Calculated properties

DFT-HSE06 gives Ir2InGe in P4/mmm a calculated band-gap energy of 0.00 eV.

DFT-HSE06 predicts that CdCaAsH in No. 186 (+1% uniaxial strain along [11-20]) has a calculated band-gap energy of 1.81 eV.

DFT-r2SCAN gives LaGe5 in Immm (+2.25% biaxial strain in the (100) plane, other dimensions held) a calculated band-gap energy of 0.00 eV. Measurements on unstrained LaGe5 (Immm) find a band gap of 0 eV (a metal, no gap).

SG4 predicts that Ca4PdZn in P4/mmm has a calculated band-gap energy of 0.00 eV.

HSEsol gives B2NP in No. 31 a calculated band-gap energy of 0.92 eV.

DFT-HSE06 gives V2TiSi2C5 in No. 156 a calculated band-gap energy of 0.00 eV.

DFT-PBEsol gives Ag2BaSiSe4 in No. 121 (+1.5% biaxial strain in the (001) plane, other dimensions held) (remark: doubtful: the gap is so narrow that the bands may be crossed or inverted) a calculated band-gap energy of 0.04 eV. Experiment gives unstrained Ag2BaSiSe4 (tetragonal, I-42m) a band gap of 1.83 eV.

PBEsol+DMFT predicts that AgRuMgSi in No. 216 has a calculated band-gap energy of 0.00 eV.

DFT-PBEsol predicts that CuAcF6 in No. 12 has a calculated band-gap energy of 0.89 eV.

TASK gives BeMg2P2 in No. 156 a calculated band-gap energy of 1.68 eV.

AM05 predicts that Ni2Fe4TiHf5 in No. 139 has a calculated band-gap energy of 0.00 eV.

DFT (LDA) predicts that SnAlPt5 in No. 123 has a calculated band-gap energy of 0.00 eV.

HSE06+D3(BJ) gives SbBr3 in No. 2 (at 3 GPa) a calculated band-gap energy of 2.61 eV.

DFT-HSE06 gives AlIn3Ca in No. 107 (at 2 GPa) a calculated band-gap energy of 0.00 eV.

HSE12+SOC predicts that Li2YO6I in R-3 (at 4 GPa) has a calculated band-gap energy of 5.67 eV.

DFT-HSE06 gives Si4GeSn3 in Cm (-3% uniaxial strain along [100]) (remark: doubtful: the step to a band edge, which was taken from another method's bands, may not hold here) a calculated band-gap energy of 0.29 eV.

DD-r²SCANH predicts that Al2GaIn3N6 in No. 156 has a calculated band-gap energy of 1.97 eV.

DFT-HSE06 predicts that TlPt2Hf2Sb in No. 122 (on the lattice of Hf2Pt2AlSb) has a calculated band-gap energy of 1.16 eV.

DFT-HSE06 predicts that LiLa2AuO2Se2 in P-4m2 (+0.8% biaxial strain in the (001) plane) has a calculated band-gap energy of 2.14 eV.

DFT-r2SCAN predicts that cubic ZrBaO3 in No. 221 (+1% uniaxial strain along [001]) has a calculated band-gap energy of 3.69 eV. Measurements on unstrained ZrBaO3 (cubic perovskite, Pm-3m) find a band gap of 5.3 eV.

B3PW91 gives Zn2CdMgSe4 in No. 156 a calculated band-gap energy of 2.33 eV.

SCAN predicts that GaAlCu2Se4 in No. 82 has a calculated band-gap energy of 0.90 eV. In experiments on CuAl0.5Ga0.5Se2 (alloy), the band gap is 2.21 eV (single crystal, 10 K, from A exciton series, wavelength-modulated reflectivity).

DFT (LDA) gives MgSO4 in No. 82 (-1% uniaxial strain along [001]) a calculated band-gap energy of 5.51 eV.

GW (G0W0@PBEsol) predicts that GaPdZrLi in No. 119 has a calculated band-gap energy of 1.11 eV.